Calculated properties

PET-OMAD-S (machine-learned potential) run on rubidium tetrachloroplatinate (P4/mmm, no. 123), cell parameters taken from Cs2PtCl4 (remark: without LO-TO splitting) finished: highest phonon wavenumber at q = 0 (without LO–TO splitting) = 330 cm-1
r2SCAN run on rhombohedral Sb (R-3m), -2.25% uniaxial strain along [1-100], other dimensions held (remark: without LO-TO splitting) finished: highest phonon wavenumber at q = 0 (without LO–TO splitting) = 157 cm-1; vs expt.: unstrained Sb (rhombohedral beta-phase (grey arsenic type), R-3m): highest zone-centre phonon 149.2 cm⁻¹ (Raman spectroscopy)
PBE+D3(BJ) run on ReSSe (P-3m1, no. 164) (remark: without LO-TO splitting) finished: highest phonon wavenumber at q = 0 (without LO–TO splitting) = 378 cm-1
PBE run on cubic silver oxide (Pn-3m, no. 224) (remark: without LO-TO splitting) finished: highest phonon wavenumber at q = 0 (without LO–TO splitting) = 514 cm-1; vs expt.: highest zone-centre phonon 540 cm⁻¹ (powder, 300 K, far-infrared absorption)
PBEsol+D3(BJ) run on GaAlN2 (R3m, no. 160) (remark: without LO-TO splitting) finished: highest phonon wavenumber at q = 0 (without LO–TO splitting) = 728 cm-1
PBE run on ScAlN2 (P4/mmm, no. 123), ε_biax = -1% in the (001) plane (remark: without LO-TO splitting) finished: highest phonon wavenumber at q = 0 (without LO–TO splitting) = 609 cm-1
PET-OMat-S (machine-learned potential) run on Cd2Mg6S5Se3 (P3m1, no. 156) (remark: without LO-TO splitting) finished: highest phonon wavenumber at q = 0 (without LO–TO splitting) = 378 cm-1
PET-OMAD-S (machine-learned potential) run on W3NbSi8 (P2/m) (remark: without LO-TO splitting) finished: highest phonon wavenumber at q = 0 (without LO–TO splitting) = 401 cm-1